{"compound": "monoclinic CaPb2Te3", "space_group": "C2/m", "method": "PET-MAD-S 1.6 (machine-learned potential)", "transverse sound velocity vt of the polycrystalline aggregate [km/s]": 1.790, "Debye temperature derived from elastic moduli [K]": 182.6}
{"compound": "tetragonal BaAgGa6", "space_group": "P4/mmm", "method": "PET-OMat-S (machine-learned potential)", "lowest optical-branch frequency at the BZ center (negative for an imaginary mode) [cm^-1]": 12.25}
{"compound": "LuGa2Al2", "space_group": "I4/mmm", "system": "+2% biaxial strain in the (001) plane", "method": "DFT-r2SCAN", "remark": "doubtful", "energy relative to the unstrained structure [meV per atom]": 5.900}
{"compound": "LaCdIn5", "space_group": "P4/mmm", "method": "DFT-r2SCAN", "remark": "doubtful", "density of electronic states g(E) within roughly 0.2 eV on either side of the Fermi level [states/eV per atom]": 0.342, "C33 [GPa]": 82.40}
{"compound": "Ni3ZnAg2Cu9", "space_group": "Cm", "method": "DFT-r2SCAN", "formation energy [eV per atom]": 0.08}
{"compound": "hexagonal SrCu3Al2", "space_group": "P6/mmm", "method": "r²SCAN+SOC", "density of electronic states g(E) within roughly 0.2 eV on either side of the Fermi level [states/eV per atom]": 0.511}
{"compound": "monoclinic Zr4Li", "space_group": "C2/m", "method": "vdW-DF-cx", "density of electronic states g(E) within roughly 0.2 eV on either side of the Fermi level [states/eV per atom]": 1.082}
{"compound": "orthorhombic AgLa2O3H", "space_group": "Immm", "method": "SevenNet-l3i5 (machine-learned potential)", "lowest optical-branch frequency at the BZ center (negative for an imaginary mode) [cm^-1]": -492.1}
{"compound": "tetragonal BaMgMnO4", "space_group": "I4mm", "method": "PET-OMat-S (machine-learned potential)", "ω_max(Γ) of the simulation cell [cm^-1]": 683.8}
{"compound": "trigonal Mn2Co3Sn", "space_group": "P-3m1", "method": "rMS-RPBEl", "magnetization M [Bohr magnetons per atom]": 1.51}
{"compound": "rhombohedral LuSF", "space_group": "R-3m", "system": "+1.12% shear strain between [0001] and [11-20]", "method": "DFT-PBEsol", "remark": "without LO-TO splitting", "highest-frequency Γ mode without LO–TO splitting [cm^-1]": 461}
{"compound": "cubic MnRhCoGe", "space_group": "F-43m", "system": "+2% uniaxial strain along [111], other dimensions held", "method": "DFT (LDA)", "magnetization M [Bohr magnetons per atom]": 1.25, "experiment": "MnRhCoGe (LiMgPdSn-type (Y-type) cubic Heusler, F-43m): saturation moment per atom = 1.225 μB (5 K, vibrating sample magnetometry up to 50 kOe)"}